First-principles data

With PBEsol, we obtain for NaRhSSe in R3m, No. 160 an enthalpy of formation of -0.7 eV/atom.
With PBEsol, we obtain for RuNi2Al3 in P4/mmm, No. 123 a ρλ perpendicular to the c-axis of 8.792 10⁻¹⁶ Ω m², a ρλ figure of merit for c-axis transport of 25.59 10⁻¹⁶ Ω m², a polycrystalline Poisson's ratio ν (Hill average) of 0.270, a longitudinal acoustic velocity (polycrystalline average) of 6.876 km s⁻¹, an isotropic aggregate VS of 3.860 km s⁻¹ and a Debye temperature derived from elastic moduli of 554.4 K.
With r2SCAN, we obtain for NiCu4 in I4/m, No. 87 (-2.4% biaxial strain in the (001) plane) an ε⊥ (normal to the (001) plane) of 3.208 %.
Calculations on Nb2AgC in R-3m, No. 166 with SevenNet-0 (machine-learned potential) (remark: without LO-TO splitting) yield a highest phonon wavenumber at q = 0 (without LO–TO splitting) of 544 cm-1.
With SevenNet-0 (machine-learned potential), we obtain for ZnAlBO4 in I-4 a second-order elastic constant C44 of 74.66 GPa, a polycrystalline Poisson's ratio ν (Hill average) of 0.308, a longitudinal acoustic velocity (polycrystalline average) of 7.606 km s⁻¹, an isotropic aggregate VS of 4.009 km s⁻¹ and a Debye temperature derived from elastic moduli of 609.9 K.
With r2SCAN, we obtain for Ti2Nb in Cmcm, No. 63 a cell volume per atom of 18 A^3/atom.
With LDA, we obtain for rock-salt ZrC in Fm-3m (-3% biaxial strain in the (110) plane) a lowest optical-branch frequency at the BZ center (negative for an imaginary mode) of 448.7 cm-1.
Calculations on Ti4Al3 in P6/mmm, No. 191 with PBEsol yield a lowest optical-branch frequency at the BZ center (negative for an imaginary mode) of 162.4 cm-1, a phonon-induced electrical resistivity parallel to the basal plane at room temperature of 34.31 μΩ-cm, an e-ph resistivity at room temperature (I ∥ c) of 15.68 μΩ-cm, an electron-phonon coupling constant λ of 0.276 and an electronic MFP λe (T = 300 K) of 7.189 nm.
Calculations on Al2AsPSe8 in C2, No. 5 with rVV10 yield a direction-averaged hole mass mh (harmonic mean) of 0.623 m_0, a Voigt–Reuss–Hill shear modulus of 9.18 GPa, a Hill-averaged Young's modulus of 24.02 GPa, a polycrystalline Poisson's ratio ν (Hill average) of 0.308 and a longitudinal acoustic velocity (polycrystalline average) of 2.849 km s⁻¹.
Calculations on LaBrClI in Pm, No. 6 (+3.38% shear strain between [100] and [010]) with HSE06 (remark: without LO-TO splitting) yield a highest phonon wavenumber at q = 0 (without LO–TO splitting) of 209 cm-1.
Calculations on LaAg3Al2 in P6/mmm with LDA yield a cell volume per atom of 19 A^3/atom. Experimentally, it has a volume of 20.21 Å³/atom (diffraction).
Calculations on MgHgBe2Te4 in P3m1, No. 156 with PET-MAD-S 1.6 (machine-learned potential) yield a Voigt–Reuss–Hill shear modulus of 20.39 GPa, a Hill-averaged Young's modulus of 52.98 GPa, a second-order elastic constant C11 of 68.11 GPa, a second-order elastic constant C12 of 28.66 GPa, a second-order elastic constant C13 of 25.84 GPa and a second-order elastic constant C33 of 104.0 GPa.
With r2SCAN+rVV10, we obtain for MnBeZn2O4 in I-42m an enthalpy of formation of -2.0 eV/atom.
Calculations on La2Se3 in P21/m, No. 11 with LDA yield a cell volume per atom of 31 A^3/atom.
With PBEsol, we obtain for Na2Li2Zn2Se3S in Cm, No. 8 a mass density of 3.842 g/cc, an average nearest-neighbor distance of 2.527 Å, an a-axis lattice constant of 15.60 Å, a b of 4.057 Å, a c-axis length of 7.027 Å and a conventional unit cell angle β of 116.7 deg.
Calculations on LiGaSe2 in P3m1 with HSE06 (remark: doubtful: it includes the strain energy of another functional's geometry) yield an enthalpy of formation of -0.9 eV/atom.
With r2SCAN+rVV10, we obtain for Au2ZnSiTe4 in I-4 a cell volume per atom of 29 A^3/atom.
Calculations on half-Heusler HfPdSn (-2.4% biaxial strain in the (111) plane) with PET-OMat-S (machine-learned potential) yield a strain energy Es of 17.71 meV atom⁻¹ and a mean in-plane stress σ∥ (positive = tensile) of -5.729 GPa.
Calculations on Ac4Se3SBr4 in I-42m, No. 121 with PET-OMat-S (machine-learned potential) yield an incompressibility of 42 GPa.
With r2SCAN, we obtain for NaAg3TiS4 in P-43m, No. 215 a calculated VBM–CBM gap of 1.8 eV.
Calculations on InAlBSb3 in Pmn21, No. 31 with PET-OMAD-S (machine-learned potential) yield a Voigt–Reuss–Hill shear modulus of 28.27 GPa, a Hill-averaged Young's modulus of 72.67 GPa, a polycrystalline Poisson's ratio ν (Hill average) of 0.285, an empirical Vickers hardness estimate of 4.268 GPa, a longitudinal acoustic velocity (polycrystalline average) of 4.152 km s⁻¹ and an isotropic aggregate VS of 2.276 km s⁻¹.
With r2SCAN, we obtain for Ta2ZrTiN4 in P3m1, No. 156 a bulk resistivity at room temperature of 70 μΩ-cm.
Calculations on CaIrO3-type MgGeO3 (+0.5% biaxial strain in the (100) plane) with HSE12 yield a calculated smallest direct gap of 5.225 eV. Measurements on unstrained MgGeO3 (Pbca) find an optical gap of 5.68 eV (polycrystal, 295 K, diffuse reflectance).
With r2SCAN, we obtain for Sr2AgAl in Fm-3m, No. 225 (on the lattice of Sr2AgZn) a density of states within about 0.2 eV of the Fermi energy of 0.769 states/eV per atom, a mean Fermi velocity ⟨vF⟩ of 4.699 10⁵ m/s, a Drude plasma energy ħω_p averaged over directions of 4.247 eV and a mean ρ0 × λ over crystal directions of 15.21 10⁻¹⁶ Ω m².
Calculations on GaAl3 in C2/m, No. 12 with SCAN yield a density of states within about 0.2 eV of the Fermi energy of 0.378 states/eV per atom and a mean Fermi velocity ⟨vF⟩ of 12.70 10⁵ m/s.
With HSE06, we obtain for chalcopyrite CuGaSe2 a cell volume per atom of 22 A^3/atom. Experiment gives it a volume of 21.76 Å³/atom (293 K, diffraction).
Calculations on full-Heusler MnCo2Sn (+3% biaxial strain in the (001) plane) with HSE06 yield a density of states within about 0.2 eV of the Fermi energy of 0.512 states/eV per atom, a spin polarisation in the vicinity of the Fermi level of -59.63 % and a maximum local spin moment of 4.167 μB. Measurements on unstrained MnCo2Sn (L2_1, Fm-3m) find an ordered moment of 4 μB (for Mn).
With HSE06, we obtain for Na2Be2AsP in C2/m, No. 12 a direction-averaged hole mass mh (harmonic mean) of 0.371 m_0, a Voigt–Reuss–Hill shear modulus of 38.73 GPa, a Hill-averaged Young's modulus of 92.67 GPa, a highest zone-center phonon frequency of the computed cell of 653.4 cm-1, an alloy formation enthalpy from the P63/mmc parent compounds NaBeP and NaBeAs of 2.955 meV atom⁻¹ and a polycrystalline Poisson's ratio ν (Hill average) of 0.197.
With r2SCAN, we obtain for Hf2Zr3In in P4/mmm, No. 123 a cell volume per atom of 23 A^3/atom.
Calculations on CsLuScF7 in Amm2 with r2SCAN yield a calculated VBM–CBM gap of 6.0 eV.
With TM, we obtain for LaNbO4 in I41/a (-0.8% biaxial strain in the (001) plane) a strain energy Es of 1.625 meV atom⁻¹ and a mean in-plane stress σ∥ (positive = tensile) of -2.060 GPa.
With PET-OMat-S (machine-learned potential), we obtain for Zr8Ni3Ge in P422, No. 89 a Voigt–Reuss–Hill shear modulus of 26.64 GPa, a Hill-averaged Young's modulus of 74.08 GPa, a second-order elastic constant C11 of 153.5 GPa, a second-order elastic constant C12 of 101.8 GPa, a second-order elastic constant C13 of 91.32 GPa and a second-order elastic constant C33 of 140.6 GPa.